Calculated properties

| Formula | Symmetry | Theory | Average volume per atom [Å3/atom] | experiment |
|---|---|---|---|---|
| InAu2Pd9 | P4/mmm, tetragonal | DFT (r2SCAN) | 15.7 | - |
| Zr2HgI4 | C2/m, monoclinic | r²SCAN+rVV10 | 35.2 | - |
| PdKCsF6 | P3m1, trigonal | DFT (r2SCAN) | 17.4 | - |
| TmTl2RbI6 | R3, rhombohedral | r²SCAN+rVV10 | 45.9 | - |
| CsHgS2O8 | P-3, trigonal | DFT (r2SCAN) | 16.6 | - |
| TlRb3Cs2Cl6 | C2/m, monoclinic | r²SCAN+rVV10 | 36.6 | - |
| CrW4Ta5 | P4/mmm, tetragonal | DFT (r2SCAN) | 16.5 | - |
| Pd4GeP | Pnma, orthorhombic | DFT (r2SCAN) | 14.6 | - |
| In2S3 (indium sulphide) | P21/m, monoclinic | DFT (r2SCAN) | 25.4 | In2S3 (R-3c): volume = 21.83 Å³/atom (diffraction) |
| NpCs3O2Cl4 | C2/c, monoclinic | r²SCAN+U | 32.7 | volume = 32.08 Å³/atom (diffraction) |
| YAuTe2 | P-421m | r²SCAN+rVV10 | 28.3 | - |
| BiY2As | P63/mmc, hexagonal | r²SCAN+rVV10 | 27.9 | - |
| Zn4Ni3 | P63/m, hexagonal | DFT (r2SCAN) | 11.9 | - |
| Zn2CeBaSi2 | P-3m1, trigonal | DFT (r2SCAN) | 24.1 | - |
| Rb4DyU3S8 | R-3m | r²SCAN+rVV10 | 28.0 | - |
| AuLa2O2 | I4/mmm, tetragonal | DFT (r2SCAN) | 21.2 | - |
| Pt2CeB | P6222, hexagonal | DFT (r2SCAN) | 17.3 | volume = 17.15 Å³/atom (diffraction) |
| Mg6NiCrO8 | P4/mmm | r²SCAN+U | 9.4 | - |
| Au10Cu2Sr | Fmmm, orthorhombic | DFT (r2SCAN) | 18.3 | - |
| KRb2Cl3 | Immm, orthorhombic | r²SCAN+rVV10 | 33.5 | - |
| PdCo2Ge2 | P4/mbm, tetragonal | DFT (r2SCAN) | 12.7 | - |
| InRu2Si | P4/mmm, tetragonal | DFT (r2SCAN) | 14.4 | - |
| Al3AuV4 | Immm, orthorhombic | DFT (r2SCAN) | 14.5 | - |
| Au5Pd5Y2 | C2/m, monoclinic | DFT (r2SCAN) | 17.6 | - |
| Tl2Mg2Ba | I4/mmm, tetragonal | DFT (r2SCAN) | 30.2 | - |
| V5SbP6O24 | P1, triclinic | r²SCAN+U | 12.1 | - |
| InNb4GeC2 | P-6m2, hexagonal | DFT (r2SCAN) | 15.1 | - |
| SnIrSe4 | C2/m | r²SCAN+rVV10 | 23.2 | - |
| Yb2KRbP2 | P4mm, tetragonal | r²SCAN+rVV10 | 30.9 | - |
| Ru2MgSrO8 | P-3m1, trigonal | DFT (r2SCAN) | 15.8 | - |
| Hg3SiSe2F6 | P-3m1, trigonal | r²SCAN+rVV10 | 17.6 | - |
| PtY2GeSi | C2/m, monoclinic | DFT (r2SCAN) | 20.4 | - |